Calculated properties

tetragonal Ba2YAuO6 (space group P4/mmm, tetragonal), P4/mmm-type order, 33% pairs of dissimilar atoms
functional: DFT (r2SCAN)
average volume per atom: 15.4 A^3/atom

rhombohedral CaYPTe (space group R3m, rhombohedral)
functional: DFT-PBEsol
average volume per atom: 26.3 A^3/atom

Pt6In8Si (space group R-3)
functional: PET-MAD-S 1.6 (machine-learned potential)
average volume per atom: 19.5 A^3/atom

orthorhombic ordered HgSe0.4Te0.6 (space group Immm, orthorhombic)
functional: DFT (r2SCAN)
average volume per atom: 26.6 A^3/atom

rock-salt HgS (space group Fm-3m)
functional: vdW-DF3-opt1
average volume per atom: 20.8 A^3/atom
lab value: HgS (F-43m): volume = 25.05 Å³/atom (diffraction)

trigonal CV2 (space group P-3m1, trigonal), (11-20)-plane biaxial strain: +1%
functional: DFT (LDA)
average volume per atom: 10.5 A^3/atom
lab value: unstrained CV2 (Pbcn): volume = 10.99 Å³/atom (diffraction)

tetragonal ScPt2Cd (space group P4/mmm, tetragonal)
functional: DFT (r2SCAN)
average volume per atom: 17.4 A^3/atom

PtAgCuAl (space group Pmmm), -0.8% biaxial strain in the (001) plane
functional: PET-MAD-S 1.6 (machine-learned potential)
average volume per atom: 14.3 A^3/atom